Calculated properties

Crystal	Space group	Method	Mean atomic volume [A^3/atom]	measured
Cs3InH6	No. 12	r²SCAN	22	-
AgTe3	No. 229	HSEsol	27	AgTe3 (R3m): volume = 28.44 Å³/atom (diffraction)
vanadium tetrabromide (VBr4)	No. 215	r2SCAN+U+rVV10	33	-
Fr2TiF6	No. 166	HSE06	22	-
Be7C2N2	No. 227	r²SCAN	7	-
lithium nickel oxide (LiNiO2)	No. 5	r2SCAN+U	8	-
KBF2(OH)2	No. 43	r2SCAN+rVV10	11	-
lithium cadmium borate (LiCdBO3)	No. 2	r2SCANh	11	volume = 10.99 Å³/atom (diffraction)
CsK2Ag3Bi2	R-3m	PBE	35	-
SrPb3Mn4O4(BO3)4	No. 6	r2SCAN+U	12	-
sodium metaphosphate (NaPO3)	No. 155	r²SCAN	13	NaPO3 (P21/c): volume = 13.00 Å³/atom (diffraction)
Cs2Co2O5	No. 36	r2SCAN+U	20	-
Y3BiSe6	No. 11	r2SCAN+rVV10	25	-
LuPaO4	No. 59	r²SCAN	13	-
LiCa4MnRu2O12	No. 14	r2SCAN+U	11	-
BaGa2SnSe6	No. 1	PBEsol	27	-